Calculated properties

hexagonal F9FeK3Ni2 (space group P63/mmc) by PBE+U => maximum spin magnetic moment on a single atom 3.760 μB
tetragonal CoTe2Zn (space group P-4m2), +1.5% biaxial strain in the (001) plane by BLYP => maximum spin magnetic moment on a single atom 1.822 μB
orthorhombic Al2Co2Fe2O9 (space group Pbam) by PBE+U => maximum spin magnetic moment on a single atom 4.200 μB
tetragonal Cd3Mn2O7 (space group I4/mmm) by PBE+U => maximum spin magnetic moment on a single atom 2.970 μB
Zr2WVO8 (space group Cmmm) by hybrid DFT (HSE06) => maximum spin magnetic moment on a single atom 2.484 μB
cobalt(II) chloride, ultrathin sheet, +1.5% uniaxial strain along a shortest lattice vector by PW91 => maximum spin magnetic moment on a single atom 2.515 μB, ΔE vs. the undeformed cell 0.732 meV atom⁻¹, σ_2D (uniaxial, tensile positive) 0.443 N/m
Ba2NiB6O12 (space group R-3) by DFT (r2SCAN) => maximum spin magnetic moment on a single atom 1.730 μB
monoclinic manganese phosphorus trisulfide (space group C2/m) by DFT (r2SCAN) => maximum spin magnetic moment on a single atom 4.252 μB; vs measured: ordered moment = 4.43 μB (monoclinic layered, antiferromagnetic, for Mn, neutron powder diffraction)